Calculated properties

CsLa(CO3)2 (C2/c) by DFT-r2SCAN → formation energy -2.3 eV per atom
MnCdZn₁₄Ge₁₆As₂₄P₈ (P1) by DFT-r2SCAN → largest atomic moment 4.04 μB
CsSc₄Se₆ (P2/m) by DFT-r2SCAN → bulk modulus 36 GPa
titanium sesquioxide (Immm) by DFT-HSE06 → volume 11 Å³ per atom; vs experiment: Ti2O3 (R-3c): volume = 10.44 Å³/atom (diffraction)
Sc4Hf3O12 (P-1), (111) surface by DFT-r2SCAN → adsorption energy of whole H2 in r2SCAN -0.10 eV
Hf₂Ta₄Rh₇GeSb₅Te (P1) by DFT-r2SCAN → computed band gap 1.3 eV
Zn₅In₄As₄Te₅ (Imm2) by r2SCAN+rVV10 → shear modulus 26 GPa, Young's modulus 68 GPa
Cs₂Sb₂TeS₃ (P1̄) by r2SCAN+rVV10 → volume 34 Å³ per atom
PaNi₅ (P6/mmm) by DFT-r2SCAN (remark: the magnetic order is undecided) → largest atomic moment 0.28 μB, magnetisation 0.11 T, size of the spin polarisation at Fermi level 56 %
Ba₂PbCeO₆ (P2₁/c), (010) surface plane by DFT-r2SCAN → surface energy 1.0 J/m²
CuTi₂₇N₂₆ (Fm3̄m), no spin by DFT-r2SCAN → computed band gap 0.0 eV
NaCl-type yttrium monophosphide by DFT-r2SCAN → density 4.34 g/cm³, energy above competing phases -271 meV/atom, cohesive energy 5.64 eV/atom, states at Fermi level 0.07 per eV per atom; vs experiment: density = 4.32 g/cm³ (X-ray), cohesive energy = 1051 kJ/mol (heats of formation)